Simulation summary

ordered Sn₀.₅Ge₀.₅O₂(001) slab [C2/m], 7.4 Å film | HSE | average distance from each atom to its closest neighbor 1.896 Å | film thickness measured between the outermost atomic centers 6.793 Å | closest atom–atom distance 1.826 Å
Y₄PdCu₂Zn, (112̄0)-oriented film, about 7 Å thick ({110} on the underlying cubic axes), with Au for the outermost Cu | MS-PBEl | WF 3.27 eV
CaZn₃Ga [I4mm], indium replacing gallium, 1 in 5 | r²SCAN | substitution energy E_sub 0.35 eV
FePtPdCu [I4̄m2], aluminum replacing platinum, 1 in 8 | PBEsol+DMFT | maximum long-time d-shell magnetic moment in the paramagnetic phase 2.855 Bohr magnetons | max. instantaneous d moment 2.988 Bohr magnetons
hexagonal WO3 [P6/mmm], Cu substituting for W, 11.1% Cu | HSE | calculated largest gap near EF 0.485 eV | calculated energy of the lowest unoccupied state relative to the highest occupied state 0.000 eV | total magnetization of the cell 5 Bohr magnetons | largest atomic spin magnetic moment 1.236 Bohr magnetons [observed: WO3 (hexagonal, P6/mmm): band gap 2.74 eV (nanostructure, UV-vis diffuse reflectance)]
pyrochlore indium germanate, calcium replacing indium, 1 in 8 | DD-r²SCANH (remark: doubtful: the k-mesh, or the interpolation on it, may be too coarse) | calculated largest gap near EF 3.258 eV | calculated energy of the lowest unoccupied state relative to the highest occupied state 0.000 eV [observed: undoped In2Ge2O7 (C2/m): band gap 4.43 eV]
Ag₄Cu(001) slab [P4/nmm], 19.1 Å film | AM05 (remark: doubtful: it includes the strain energy of another functional's geometry) | surface formation energy 1.13 J m⁻²
Ti3Nb2 [I4/mmm], (001) surface, 21.8 Å film | HSE | N(E) within ~0.2 eV of EF 1.296 states/eV per atom
K₄Re₂OCl₁₀ [Fmmm], tungsten replacing rhenium, 1 in 4 | GGA-PBEsol (remark: not the ground state) | total magnetization of the cell 5 Bohr magnetons
Pt₅NiGe₄(010) slab [Amm2], 6.9 Å film | HISS (remark: doubtful) | N(E) within ~0.2 eV of EF 0.303 states/eV per atom
SrIr₅Zn₇ [C2], gold replacing zinc (next to 5 Ir, 1 Sr and 4 Zn), 1 in 14 | HSE (remark: doubtful: it includes the strain energy of another functional's geometry) | substitution energy E_sub 0.62 eV
Fe₄Ni, (101̄1)-oriented film, about 8 Å thick ({733} on the underlying cubic axes), with Mn for the outermost Fe | GGA-PBEsol | N(E) within ~0.2 eV of EF 1.069 states/eV per atom | spin polarisation in the vicinity of the Fermi level -35.57 % | largest atomic spin magnetic moment 3.386 Bohr magnetons